Calculated properties

Fe2IrRh6 [C2/m] was studied in r²SCAN, where its cell volume per atom equals 13.5 Å³ per atom. Ni2PtAgCu4 [Pmm2] was studied in PBEsol, where its cell volume per atom equals 12.2 Å³ per atom. ordered Ta1.5Nb0.5Au [Fmm2] was studied in MACE-MPA-0 (machine-learned potential) (remark: doubtful: it relaxed to a cell whose proportions differ from the given one's by over 8%), where its cell volume per atom equals 18.4 Å³ per atom. MnFe5Co2 [Cmm2] was studied in MACE-MPA-0 (machine-learned potential), where its cell volume per atom equals 11.6 Å³ per atom. La5Pb2O12 [C2/m] was studied in HSE06, where its cell volume per atom equals 16.3 Å³ per atom. Within HSE06, ordered GeHf0.5Ti0.5O3 [R3m] is found to have a cell volume per atom of 13.1 Å³ per atom. Within MACE-MPA-0 (machine-learned potential), Ta2VO6 [Cm] is found to have a cell volume per atom of 12.0 Å³ per atom. Measurements on Ta2VO6 (P42/mnm) find a volume of 11.05 Å³/atom (diffraction). Nb3IrPt2 [P4/mmm] was studied in r²SCAN, where its cell volume per atom equals 16.1 Å³ per atom. Cs2ThI4Br2 [I4/mmm] was studied in HSE06, where its cell volume per atom equals 48.7 Å³ per atom. Au2SnS2Te [Cmc21] was studied in PBEsol, where its cell volume per atom equals 26.8 Å³ per atom. Within PET-OMat-S (machine-learned potential), In2Ga6As6BiP [Pm] is found to have a cell volume per atom of 26.0 Å³ per atom. Within rigid-ion Morse (force field), high quartz (SiO2) is found to have a cell volume per atom of 13.8 Å³ per atom. As measured, it has a volume of 13.23 Å³/atom (diffraction). HfTiAs [I4/mmm] was studied in PBEsol, where its cell volume per atom equals 16.8 Å³ per atom. Within PBEsol, Mg3Ta2TiOs6 [Cmmm] is found to have a cell volume per atom of 15.1 Å³ per atom. fergusonite LuNbO4 [C2/c] was studied in HSE06, where its cell volume per atom equals 11.9 Å³ per atom. ordered Cs0.5Rb1.5PtBi2 [Amm2] was studied in PBEsol, where its cell volume per atom equals 37.0 Å³ per atom. Within r²SCAN, ordered CdTe0.5S0.25Se0.25 [Cm] is found to have a cell volume per atom of 31.0 Å³ per atom. Within PBEsol, LaYGa2 [P4/mmm] is found to have a cell volume per atom of 23.7 Å³ per atom. Within r²SCAN, MoRh2Zn [P4/mmm] is found to have a cell volume per atom of 14.0 Å³ per atom. Cs2CeI5Br [Cm] was studied in HSE06 (remark: doubtful: this method may have relaxed the cell to another structure than the given one), where its cell volume per atom equals 48.8 Å³ per atom. Within PBEsol, EuZn2Ge2 [I4/mmm] is found to have a cell volume per atom of 18.8 Å³ per atom. RuNi2Cu [P-6m2] was studied in PBEsol, where its cell volume per atom equals 11.5 Å³ per atom. Within r²SCAN, Ni7Li5 [Pmm2] is found to have a cell volume per atom of 11.5 Å³ per atom. Within PET-OMat-S (machine-learned potential), ZrIr2Zn [Fm-3m] is found to have a cell volume per atom of 16.0 Å³ per atom.